Calculated properties

MS1 gives KAuH3 in I4/mmm a volume of 15 Å^3/atom.
When Bi2Te3 (R-3m) is measured, the volume is 33.87 Å³/atom (diffraction). PBEsol+D3(BJ) predicts that Bi2Te3 in C2/m has a volume of 32 Å^3/atom.
PET-OMAD-S (machine-learned potential) predicts that PbGe₃ in No. 160 has a volume of 27 Å^3/atom.
When unstrained BiBaO3 (C2/m) is measured, the volume is 16.42 Å³/atom (diffraction). r²SCAN predicts that monoclinic BiBaO₃ in No. 12 (+1.5% uniaxial strain along [001]) has a volume of 17 Å^3/atom.
PET-OMat-S (machine-learned potential) predicts that Rh₈Fe₂ScZrMg₄ in No. 139 has a volume of 15 Å^3/atom.
GGA-PBEsol predicts that FeMoB2 in Amm2 has a volume of 9 Å^3/atom.
rVV10 gives LaVMnP2 in I-4m2 (remark: doubtful) a volume of 18 Å^3/atom.
MACE-MPA-0 (machine-learned potential) gives Pt₆Ti₂HfMg₃ in No. 65 (remark: doubtful: it relaxed to a cell whose proportions differ from the given one's by over 8%) a volume of 16 Å^3/atom.